DFT results

At the MACE-MPA-0 (machine-learned potential) level, B2AlAsSb2 (space group P3m1, no. 156) shows an elastic stiffness constant C44 of 34.06 GPa, a ν (Hill average) of 0.308, a Vickers hardness HV from an empirical formula of 6.128 GPa, a longitudinal acoustic velocity (polycrystalline average) of 5.379 km/s, a polycrystalline transverse sound velocity of 2.833 km/s and a Debye temperature ΘD from the average sound velocity of 346.9 K.
According to GFN1-xTB (tight binding), ordered InP0.8As0.2 (space group I-4, no. 82) has an elastic stiffness constant C44 of 29.31 GPa, a ν (Hill average) of 0.345, a Vickers hardness HV from an empirical formula of 3.375 GPa, a longitudinal acoustic velocity (polycrystalline average) of 4.443 km/s, a polycrystalline transverse sound velocity of 2.163 km/s and a Debye temperature ΘD from the average sound velocity of 241.6 K.
At the MACE-MPA-0 (machine-learned potential) level, the Al-Rh-Co compound AlRhCo2 (space group R-3m, no. 166) shows an elastic stiffness constant C44 of 78.67 GPa, a ν (Hill average) of 0.292, a longitudinal acoustic velocity (polycrystalline average) of 5.944 km/s, a polycrystalline transverse sound velocity of 3.221 km/s and a Debye temperature ΘD from the average sound velocity of 460.9 K.
According to DFT (PBEsol), face-centered cubic Au has an elastic stiffness constant C44 of 36.62 GPa, a ν (Hill average) of 0.434, a longitudinal acoustic velocity (polycrystalline average) of 3.299 km/s, a polycrystalline transverse sound velocity of 1.129 km/s and a Debye temperature ΘD from the average sound velocity of 148.8 K. In the lab, Au (Fm-3m) shows a C44 of 45.4 GPa (single crystal, 0 K), a Poisson's ratio of 0.42 (fcc), a longitudinal speed of sound of 3.24 km/s (polycrystal, 295 K), a transverse speed of sound of 1200 m/s (293 K, hard drawn) and a Debye temperature of 165 K (fcc).
According to PET-OMat-S+D3(BJ) (machine-learned potential), ordered Mg0.5Cd0.5SnAs2 (space group I-4, no. 82) has an elastic stiffness constant C44 of 29.09 GPa, a ν (Hill average) of 0.321, a longitudinal acoustic velocity (polycrystalline average) of 3.958 km/s, a polycrystalline transverse sound velocity of 2.031 km/s and a Debye temperature ΘD from the average sound velocity of 223.4 K.
According to MACE-MPA-0 (machine-learned potential), ordered Cd0.25Zn0.75O (space group R3m, no. 160) has an elastic stiffness constant C44 of 25.05 GPa, a ν (Hill average) of 0.370, a longitudinal acoustic velocity (polycrystalline average) of 5.207 km/s, a polycrystalline transverse sound velocity of 2.368 km/s and a Debye temperature ΘD from the average sound velocity of 334.1 K.
At the PET-OMat-S (machine-learned potential) level, nickel hafnium tin oxide (Ni2HfSnO6) (space group R3, no. 146) shows an elastic stiffness constant C44 of 73.35 GPa, a ν (Hill average) of 0.302, a longitudinal acoustic velocity (polycrystalline average) of 5.915 km/s, a polycrystalline transverse sound velocity of 3.151 km/s and a Debye temperature ΘD from the average sound velocity of 464.1 K.
According to MACE-MPA-0 (machine-learned potential), TaV2CN2 (space group P3m1, no. 156) has an elastic stiffness constant C44 of 35.79 GPa, a ν (Hill average) of 0.366, a longitudinal acoustic velocity (polycrystalline average) of 6.484 km/s, a polycrystalline transverse sound velocity of 2.977 km/s and a Debye temperature ΘD from the average sound velocity of 467.7 K.
At the CHGNet 0.3.0 (machine-learned potential) level, cesium tin fluoride (Cs2SnF6) (space group P-3m1, no. 164) shows an elastic stiffness constant C44 of 6.75 GPa, a ν (Hill average) of 0.338, a longitudinal acoustic velocity (polycrystalline average) of 2.599 km/s, a polycrystalline transverse sound velocity of 1.287 km/s and a Debye temperature ΘD from the average sound velocity of 155.7 K.
At the DFT (PBE) level, Mo (space group Im-3m) shows an elastic stiffness constant C44 of 103.4 GPa. Measurements on it find a C44 of 109 GPa (body-centered cubic, quoted earlier experiment).
At the MACE-MPA-0 (machine-learned potential) level, Hf2ZrCN2 (space group I4/mmm, no. 139) shows an elastic stiffness constant C44 of 149.8 GPa, a ν (Hill average) of 0.249, a longitudinal acoustic velocity (polycrystalline average) of 6.643 km/s, a polycrystalline transverse sound velocity of 3.841 km/s and a Debye temperature ΘD from the average sound velocity of 554.2 K.
According to MACE-MPA-0 (machine-learned potential), CaAg2GeO4 (space group I-42m, no. 121) has an elastic stiffness constant C44 of 7.38 GPa, a ν (Hill average) of 0.422, a longitudinal acoustic velocity (polycrystalline average) of 4.092 km/s, a polycrystalline transverse sound velocity of 1.500 km/s and a Debye temperature ΘD from the average sound velocity of 200.8 K.
According to DFT (PBE), L12 ZrAl3 has an elastic stiffness constant C44 of 73.16 GPa, a ν (Hill average) of 0.237, a longitudinal acoustic velocity (polycrystalline average) of 6.791 km/s, a polycrystalline transverse sound velocity of 3.989 km/s and a Debye temperature ΘD from the average sound velocity of 509.3 K. In experiments on ZrAl3 (I4/mmm), the Poisson's ratio is 0.19 (single crystal) and the Debye temperature is 575 K (from elastic constants, from measured room-temperature elastic constants).
According to MACE-MPA-0 (machine-learned potential), Lu2GaAlO6 (space group R3) has an elastic stiffness constant C44 of 74.69 GPa.
At the PET-OMat-S (machine-learned potential) level, ordered In0.5Sc0.5N (space group P3m1, no. 156) shows an elastic stiffness constant C44 of 48.79 GPa.
According to PW91, wurtzite InN (space group P63mc) has an elastic stiffness constant C44 of 46.48 GPa, a ν (Hill average) of 0.312, a Vickers hardness HV from an empirical formula of 7.942 GPa, a longitudinal acoustic velocity (polycrystalline average) of 5.380 km/s, a polycrystalline transverse sound velocity of 2.812 km/s and a Debye temperature ΘD from the average sound velocity of 371.1 K. As measured, it has a Knoop hardness of 1140 kgf/mm² (wurtzite) and a Debye temperature of 660 K (wurtzite, calorimetric, calorimetry). As measured, InN (P63mc) has a C44 of 55 GPa (film, grazing-incidence inelastic x-ray scattering).
At the SevenNet-l3i5 (machine-learned potential) level, MgO (space group P63mc) (on the lattice of ZnO) shows an elastic stiffness constant C44 of 42.68 GPa, a ν (Hill average) of 0.314, a longitudinal acoustic velocity (polycrystalline average) of 8.063 km/s, a polycrystalline transverse sound velocity of 4.196 km/s and a Debye temperature ΘD from the average sound velocity of 604.0 K. Experiment gives unstrained MgO (Fm-3m) a transverse speed of sound of 6.04 km/s (isotropic average). Experiment gives unstrained MgO (periclase, Fm-3m) a Debye temperature of 946 K (single crystal). Experiment gives unstrained MgO (rock salt, Fm-3m) a Poisson's ratio of 0.184 (293 K, Hill average of single-crystal constants, resonance) and a longitudinal speed of sound of 9.7 km/s (polycrystal).
At the MACE-MPA-0 (machine-learned potential) level, ordered ScIn0.5Ga0.5O3 (space group P-6m2, no. 187) shows an elastic stiffness constant C44 of 79.80 GPa, a ν (Hill average) of 0.329, a longitudinal acoustic velocity (polycrystalline average) of 7.047 km/s, a polycrystalline transverse sound velocity of 3.561 km/s and a Debye temperature ΘD from the average sound velocity of 513.4 K.
At the DFT (PBEsol) level, TlPbBr3 (space group Pm-3m) (on the lattice of KPbBr3) shows an elastic stiffness constant C44 of 1.72 GPa and a ν (Hill average) of 0.358.
At the MACE-MPA-0 (machine-learned potential) level, barium zirconium niobium oxide (Ba2ZrNbO6) (space group P4/mmm, no. 123) shows an elastic stiffness constant C44 of 64.58 GPa, a ν (Hill average) of 0.284, a longitudinal acoustic velocity (polycrystalline average) of 6.346 km/s, a polycrystalline transverse sound velocity of 3.486 km/s and a Debye temperature ΘD from the average sound velocity of 470.4 K.
At the MACE-MPA-0 (machine-learned potential) level, the Fe-Mn compound Fe7Mn (space group P-6m2, no. 187) shows an elastic stiffness constant C44 of 71.65 GPa, a ν (Hill average) of 0.313, a longitudinal acoustic velocity (polycrystalline average) of 6.136 km/s, a polycrystalline transverse sound velocity of 3.202 km/s and a Debye temperature ΘD from the average sound velocity of 492.3 K.
According to EAM (force field), the Fe-Pt-Ni compound Fe3PtNi4 (space group P4/mmm, no. 123) has an elastic stiffness constant C44 of 104.8 GPa, a ν (Hill average) of 0.352, a longitudinal acoustic velocity (polycrystalline average) of 4.719 km/s, a polycrystalline transverse sound velocity of 2.257 km/s and a Debye temperature ΘD from the average sound velocity of 336.9 K.
At the SevenNet-l3i5 (machine-learned potential) level, gold indium selenide (AuInSe2) (space group P3m1, no. 156) shows an elastic stiffness constant C44 of 3.41 GPa.
According to PET-MAD-S 1.6 (machine-learned potential), ordered SrAgAs0.5Sb0.5 (space group P-6m2, no. 187) has an elastic stiffness constant C44 of 26.68 GPa, a ν (Hill average) of 0.237, a longitudinal acoustic velocity (polycrystalline average) of 3.808 km/s, a polycrystalline transverse sound velocity of 2.237 km/s and a Debye temperature ΘD from the average sound velocity of 246.8 K.